Simulation summary

Within PET-OMAD-S (machine-learned potential), Al₇InN₂P₆ (Pmm2, #25) (-2.4% strain applied along the [010] axis) is found to have an atomic volume of 17.8 Å^3/atom.
Al₂MgP₂ (P6₃/mmc, #194) was studied in r²SCAN, where its density equals 2.399 g/cm³, its average nearest-neighbor distance ⟨d_NN⟩ equals 2.465 Å, its lattice parameter a equals 3.722 Å, its lattice constant c equals 16.18 Å and its mean distance between the aluminum site and the 4 closest atoms equals 2.447 Å.
Sn₂Cu₂AuNi₃ (Amm2, #38) was studied in r²SCAN, where its heat of formation equals -0.02 eV/atom.
Experiment gives Rh3Ta (Pm-3m) a volume of 14.38 Å³/atom (diffraction). L12 Rh₃Ta was studied in PBEsol, where its atomic volume equals 14.2 Å^3/atom.
Within rVV10, TaW3Se5Te3 (P3m1) is found to have a compression modulus of 42 GPa.
Al₂Pd₅U (I4/mmm, #139) (ε_biax = +0.75% in the (110) plane) was studied in r²SCAN, where its near-Fermi-level density of states (DOS, window half-width ≈ 0.2 eV) equals 0.502 states/eV per atom, its spin polarization near E_F equals 58.89 % and its maximum atom-resolved spin moment equals 2.255 μ_B.
Within RPA@r²SCAN, AlFeKH₆ (P312, #149) is found to have a heat of formation of -0.19 eV/atom.
Within PBEsol, Cs₂O₈IBr (I4̄m2, #119) is found to have a theoretical smallest valence-to-conduction band gap at the same k-point of 2.461 eV.
Ru₃VNbSi₂ (R3m, #160) (ε_biax = +1% in the (0001) plane) was studied in PBEsol, where its atomic volume equals 14.5 Å^3/atom.
Within r²SCAN, Cd₂HgS₂Te (P3m1, #156) is found to have a heat of formation of -0.51 eV/atom.
Within PBEsol, FeCaSb₂ (P4/nmm, #129) (at 1 GPa) is found to have a net magnetization of 0.00 μB per atom.
Within LDA+U, AlAuOSe (P4/nmm, #129) is found to have a near-Fermi-level density of states (DOS, window half-width ≈ 0.2 eV) of 0.239 states/eV per atom.
Within r²SCAN, Sn₄STe₃ (R3m, #160) (using the Ge₄STe₃ cell parameters) is found to have a compression modulus of 76 GPa.
La2CuIrAs2O2 (P-4m2) (-3% biaxial strain in the (001) plane) was studied in HSE06, where its theoretical band gap E_g equals 0.00 eV.
Within r²SCAN, Sn₄Ni₃ (C2/m, #12) (-3.6% strain along [100], no Poisson relaxation) (remark: doubtful: the average over energy may be far from the value at the Fermi level itself, and can even change the other way) is found to have a near-Fermi-level density of states (DOS, window half-width ≈ 0.2 eV) of 0.375 states/eV per atom.
KSbTe₂ (R3m, #160) (using the RbSbTe₂ cell parameters) was studied in PBEsol, where its average nearest-neighbor distance ⟨d_NN⟩ equals 3.217 Å and its mean distance between the potassium site and the 6 closest atoms equals 3.608 Å.
Within r²SCAN+rVV10, C₄H₁₀N₄O₂ (P1̄, #2) (at 1 GPa) (remark: doubtful: the cells may differ in a second way, such as a distortion that only some of them made, so their differences needn't come from the stated change) is found to have a theoretical band gap E_g of 5.14 eV.
Within r²SCAN, Sc4InSeS2 (P2/m) is found to have a heat of formation of -1.58 eV/atom.
Within PBEsol, MnPt₂Fe (Pmmm, #47) (remark: not the ground state) is found to have a near-Fermi-level density of states (DOS, window half-width ≈ 0.2 eV) of 1.067 states/eV per atom, a mean Fermi velocity ⟨v_F⟩ of 3.118 10⁵ m/s, a spin polarization near E_F of -8.23 %, a Hill-averaged shear modulus G_H of 85.95 GPa, an E_VRH of 223.3 GPa and a maximum atom-resolved spin moment of 3.408 μ_B.
Ta4FeP (P4/mcc) (-2.4% biaxial strain in the (001) plane) was studied in r²SCAN, where its spectral reflectance at 589 nm equals 53.98 %, its real refractive index (589 nm) equals 4.046, its k (589 nm) equals 3.115, its real refractive index (193 nm) equals 1.900 and its k (193 nm) equals 2.374.
Within r²SCAN+rVV10, VMoTe₄ (P3̄m1, #164) (ε_biax = -2% in the (0001) plane) is found to have an atomic volume of 25.3 Å^3/atom.
In the lab, unstrained BeSe (zincblende, F-43m) shows a smallest direct gap of 5.5 eV (direct gap at zone centre). Within r²SCAN, zinc blende beryllium selenide (F4̄3m, #216) (ε_biax = -1% in the (111) plane) is found to have a theoretical smallest valence-to-conduction band gap at the same k-point of 5.054 eV.
Within LDA, C₁₀H₆N₂O₄ (P1̄, #2) is found to have a theoretical smallest valence-to-conduction band gap at the same k-point of 1.841 eV.
As measured, C4H10N2O4 (P212121) at ambient pressure has a volume of 8.11 Å³/atom (diffraction). C₄H₁₀N₂O₄ (P2₁2₁2₁, #19) (at 8 GPa) was studied in SCAN+rVV10, where its atomic volume equals 6.4 Å^3/atom.